Computed values

monoclinic RhCoPt₂ (space group C2/m, no. 12); PBEsol; DOS within ~0.2 eV of E_F: 1.420 states/eV per atom; average v_F: 2.992 10⁵ m/s; spin polarisation in the vicinity of the Fermi level: -13.69 %; maximum spin magnetic moment on a single atom: 1.978 μB
WMoS4 (space group R3m); optB88-vdW; calculated largest energy gap near the Fermi level: 0.816 eV; calculated occupied-unoccupied gap: 0.816 eV [experiment: Mo0.5W0.5S2 (R3m): optical gap = 1.87 eV (nanostructure, 1 layer, 295 K, reflectance contrast)]
orthorhombic Li₂TiO₃(010) slab (space group Immm, no. 71), 7.9 Å thick film; PBEsol; surface energy σ: 0.59 J/m²
wurtzite CdS(101̄0) slab, 14.6 Å thick film; HSE06@PBE; electron affinity: 4.41 eV [experiment: CdS (P63mc): electron affinity = 4.8 eV (single crystal, photoemission)]
β-InSe (space group P6₃/mmc, no. 194); PBEsol+D3; heat of formation: -0.52 eV per atom [experiment: InSe (R3m): formation enthalpy = -118 kJ/mol (at 298 K)]
cubic Li₂AgSn (space group Fm3̄m, no. 225), lead atom occupying a tin lattice site (Pb_Sn), substitution level 1/8; LDA; DOS within ~0.4 eV of E_F: 0.277 states/eV per atom
rhombohedral Li₂HCl(101̄0) slab (space group R3̄m, no. 166), 3.8 Å thick film; PBE+D3(BJ); valence band maximum below the vacuum level: 5.26 eV
GaAlP2 (space group P3m1), neutral Ga vacancy, 36-atom cell; LDA; net spin magnetic moment per cell: 1.074 μB; maximum spin magnetic moment on a single atom: 0.365 μB